DFT results

DFT (r2SCAN) gives C₃Si₂ [R3m] (under 9 GPa) a volume of 9 Å³/atom. HSE06@PBE gives GeO₈Si₂Sn [Cmm2] (-3% [100] uniaxial strain, lateral dimensions fixed) a calculated band gap of 4.4 eV. GW (G0W0 from PBE) predicts that AlN [P6₃/mmc] has a calculated smallest direct gap of 6.538 eV. As measured, AlN (F-43m) has a smallest direct gap of 5.93 eV (film, spectroscopic ellipsometry). rSCAN gives C₂NbTa [P6̄m2] (remark: doubtful: it includes the strain energy of another functional's geometry) an energy of formation of -0.6 eV/atom. DFT (PBEsol) predicts that Al₂CuRh [P4/mmm] ((001) biaxial strain, ε = +2%) has a lowest optical phonon at the zone centre (negative if imaginary) of 127.7 cm⁻¹. DFT (LDA) predicts that CuLa₄LiO₈ [Cmmm] (under uniaxial strain of +0.8% in the [100] direction) has a lattice constant a of 5.218 Å, a lattice constant b of 12.97 Å, a lattice constant c of 5.156 Å, a density of 7.176 g/cm³, a mean distance to the nearest neighbour of 2.105 Å and a shortest distance from Cu to its first shell of neighbours of 1.797 Å. Measurements on CuLa4LiO8 (Cmmm) find a = 5.251, b = 13.154, c = 5.252 Å (diffraction, on the paper's own axes). DFT (LDA) gives h-BN [P63/mmc] (-1.5% uniaxial strain along [1-100]) an energy relative to the unstrained cell of 5.805 meV/atom and a uniaxial stress, positive in tension of -13.47 GPa. DFT (PBEsol) predicts that CdMnTe₂ [Cm] (under uniaxial strain of +1.2% in the [010] direction) has a longest distance from Mn to its first shell of neighbours of 2.711 Å and a mean transverse strain of -0.444 %.